SrZrTeO6 (space group P312, trigonal) by HSE06 hybrid DFT => onset of strong absorption (10 per μm) 5.830 eV, reflectance at 589 nm 8.136 %, refractive index at 589 nm 1.798, extinction coefficient at 589 nm 0.000, refractive index at 193 nm 1.965, extinction coefficient at 193 nm 0.451
Zr2Zn3Al3 (space group Pmmm) by DFT-LDA => computed band gap 0.00 eV
VMnFeIn (space group F-43m, cubic) by DFT (PBEsol) (remark: doubtful) => volume 13.0 Å³/atom
LiOsCl6 (space group R-3, rhombohedral) by LC-ωPBE => computed band gap 7.17 eV
Sr2RhCdN (space group P4/mmm, tetragonal) by vdW-DF-cx => density of states within about 0.2 eV of the Fermi level 0.398 states/eV per atom
Ni3PdTe8 (space group C2/m, monoclinic) by MACE-MPA-0 (machine-learned potential) => lowest optical phonon at the zone centre (negative if imaginary) 55.60 cm⁻¹
Cd4Te3Se (space group P-43m), -0.8% biaxial strain in the (001) plane by B3LYP => computed smallest direct gap 1.664 eV
W2Co4CuNi (space group P4/nmm, tetragonal), on the lattice of W2Rh4CuNi by DFT (PBEsol) => density of states within about 0.4 eV of the Fermi level 1.190 states/eV per atom, spin polarisation near the Fermi level -7.86 %, largest spin moment on one atom 0.283 μB
MoPt2 (space group Immm, orthorhombic), at 8 GPa by rev-vdW-DF2 => volume 14.8 Å³/atom; vs experiment: MoPt2 (Immm) at ambient pressure: volume 14.77 Å³/atom (diffraction)
Mg2SnSiN4 (space group Aem2) by r2SCAN meta-GGA => mean electron effective mass 0.27 m_e
Co5Ti6 (space group Immm, orthorhombic), on the lattice of Co5Al6 by r2SCAN meta-GGA => computed band gap 0.00 eV
Ba2SrCaP2O (space group Immm, orthorhombic) by r2SCAN meta-GGA => volume 27.2 Å³/atom